[PBEsol] Si4TaW (Cmmm), -0.75% uniaxial deformation along [001]: wavenumber of the lowest-lying optical phonon at the Brillouin zone centre (negative if imaginary) = 142.2 cm^-1
[LDA] NiAs-type nickel bismuthide, -2% uniaxial deformation along [0001]: wavenumber of the lowest-lying optical phonon at the Brillouin zone centre (negative if imaginary) = 97.95 cm^-1
[PBE] C2MoSi (P63mc), +2% equibiaxial strain in (0001): wavenumber of the lowest-lying optical phonon at the Brillouin zone centre (negative if imaginary) = 81.69 cm^-1
[SevenNet-0 (machine-learned potential)] CrNi4 (I4/m): wavenumber of the lowest-lying optical phonon at the Brillouin zone centre (negative if imaginary) = 174.0 cm^-1
[PBE] δ-AlHO2 (Pmn21): wavenumber of the lowest-lying optical phonon at the Brillouin zone centre (negative if imaginary) = 272.9 cm^-1
[PBEsol] 3C-silicon carbide, +1% uniaxial deformation along [110]: wavenumber of the lowest-lying optical phonon at the Brillouin zone centre (negative if imaginary) = 775.1 cm^-1, mean clamped-ion dielectric constant = 7.090, direction-averaged n(0) = 2.663 [measured: unstrained SiC (F-43m): electronic permittivity 6.52; unstrained SiC (cubic, F-43m): refractive index 2.65 (at 589 nm)]
[SevenNet-l3i5 (machine-learned potential)] Co10Fe3Pd (P3m1): wavenumber of the lowest-lying optical phonon at the Brillouin zone centre (negative if imaginary) = 35.46 cm^-1
[PBEsol] MoB2 (P63/mmc): wavenumber of the lowest-lying optical phonon at the Brillouin zone centre (negative if imaginary) = 119.4 cm^-1
[BLYP] NZr3 (R-3c), -2.25% equibiaxial strain in (0001): wavenumber of the lowest-lying optical phonon at the Brillouin zone centre (negative if imaginary) = 96.24 cm^-1
[PBE+D3(BJ)] SSe2 (C2): wavenumber of the lowest-lying optical phonon at the Brillouin zone centre (negative if imaginary) = 125.8 cm^-1
[PBEsol] InAl2BP4 (P3m1), -0.75% uniaxial strain along [0001]: wavenumber of the lowest-lying optical phonon at the Brillouin zone centre (negative if imaginary) = 47.78 cm^-1
[MACE-MPA-0 (machine-learned potential)] Mg6S7Zn (R-3m): wavenumber of the lowest-lying optical phonon at the Brillouin zone centre (negative if imaginary) = 50.29 cm^-1
[r2SCAN] Ge3Si (C2/m), +2% uniaxial deformation along [001]: wavenumber of the lowest-lying optical phonon at the Brillouin zone centre (negative if imaginary) = 67.99 cm^-1
[r2SCAN] Ge4Si3Sn (P-4m2), -0.8% uniaxial deformation along [001]: wavenumber of the lowest-lying optical phonon at the Brillouin zone centre (negative if imaginary) = 62.20 cm^-1
[PBE] O6SnSr2Ti (P4/mmm), lattice parameters set to Ba2TiSnO6 values: wavenumber of the lowest-lying optical phonon at the Brillouin zone centre (negative if imaginary) = -296.2 cm^-1, mean clamped-ion dielectric constant = 5.176, direction-averaged n(0) = 2.275, birefringence (ne − no) = 0.044
[PBE] marcasite-type osmium diphosphide: wavenumber of the lowest-lying optical phonon at the Brillouin zone centre (negative if imaginary) = 151.9 cm^-1
[PET-OMat-S (machine-learned potential)] CuAuTe2 (R-3m), on the lattice of CuSbTe2: wavenumber of the lowest-lying optical phonon at the Brillouin zone centre (negative if imaginary) = -86.46 cm^-1
[PET-OMAD-S (machine-learned potential)] ZnSnN2 (R3m), on the lattice of ZnGeN2: wavenumber of the lowest-lying optical phonon at the Brillouin zone centre (negative if imaginary) = 57.15 cm^-1
[PBEsol] FeSi-type ruthenium monosilicide: wavenumber of the lowest-lying optical phonon at the Brillouin zone centre (negative if imaginary) = 162.7 cm^-1
[PET-OMat-S (machine-learned potential)] NRu4 (Pm-3m), lattice parameters set to Fe4N values: wavenumber of the lowest-lying optical phonon at the Brillouin zone centre (negative if imaginary) = -148.3 cm^-1
[SevenNet-0 (machine-learned potential)] CrN3NbW (Imm2): wavenumber of the lowest-lying optical phonon at the Brillouin zone centre (negative if imaginary) = -78.20 cm^-1
[PET-OMat-S+D3(BJ) (machine-learned potential)] wurtzite indium(III) arsenide (P63mc), -3% equibiaxial strain in (0001): wavenumber of the lowest-lying optical phonon at the Brillouin zone centre (negative if imaginary) = 33.54 cm^-1
[SevenNet-0 (machine-learned potential)] Co8Ge5Si3 (R3): wavenumber of the lowest-lying optical phonon at the Brillouin zone centre (negative if imaginary) = 95.85 cm^-1
[PET-MAD-S 1.6 (machine-learned potential)] B1 aluminum nitride, -0.8% equibiaxial strain in (111): wavenumber of the lowest-lying optical phonon at the Brillouin zone centre (negative if imaginary) = 467.0 cm^-1